Simulation summary

When intermetallic Nb2RhGa (No. 47) is calculated with GGA-PBEsol, the volume is 15.5 Å³ per atom.

When Rb2NiO2 (I4/mmm) is measured, the volume is 22.82 Å³/atom (diffraction). We ran SevenNet-0+D3(BJ) (machine-learned potential) on the rubidium nickel oxide Rb2NiO2 (No. 139) and found that its volume is 22.5 Å³ per atom.

Experiment gives SiO2 (P3121) a volume of 12.56 Å³/atom (diffraction). When silicon(IV) oxide (SiO2) (No. 141) is calculated with non-SCC DFTB (tight binding), the volume is 8.2 Å³ per atom.

When Si5Ge3 (No. 215) is calculated with Tersoff (force field), the volume is 21.0 Å³ per atom.

When Ge9SnSi2 (No. 8) is calculated with PET-OMAD-S (machine-learned potential), the volume is 23.1 Å³ per atom.

In the lab, Sc2Si2O7 (C2/m) shows a volume of 11.47 Å³/atom (diffraction). When thortveitite (scandium pyrosilicate) (No. 12) is calculated with GGA-PBEsol, the volume is 11.5 Å³ per atom.

In experiments on GdBi2O4I (P4/mmm), the volume is 18.45 Å³/atom (diffraction). When GdBi2O4I (No. 123) is calculated with GGA-PBEsol, the volume is 18.2 Å³ per atom.

We ran rev-vdW-DF2 on TaSnS3Se (No. 6) and found that its volume is 23.1 Å³ per atom.

We ran r²SCAN on In2GaTe2Se (P3m1) and found that its volume is 27.2 Å³ per atom.

We ran rev-vdW-DF2 on CdI2-type hafnium(IV) sulfide and found that its volume is 21.5 Å³ per atom.

We ran SevenNet-0 (machine-learned potential) on intermetallic Sc3Al (No. 194) and found that its volume is 21.9 Å³ per atom.

Measurements on Ir (Fm-3m) find a volume of 14.15 Å³/atom (diffraction). We ran GGA-PBE on iridium (Ir) and found that its volume is 14.5 Å³ per atom.

We ran GGA-PBEsol on WSnTe2Se2 (P-1) and found that its volume is 28.0 Å³ per atom.

We ran PBEsol+D3 on the indium gallium selenide InGaSe2 (No. 8) (remark: doubtful: it relaxed to a cell whose proportions differ from the given one's by over 8%) and found that its volume is 23.8 Å³ per atom.

When the gallium indium nitride GaInN2 (No. 156) is calculated with SevenNet-l3i5 (machine-learned potential), the volume is 13.9 Å³ per atom.

When HfSSe (No. 11) is calculated with PBE+D3(BJ), the volume is 23.0 Å³ per atom.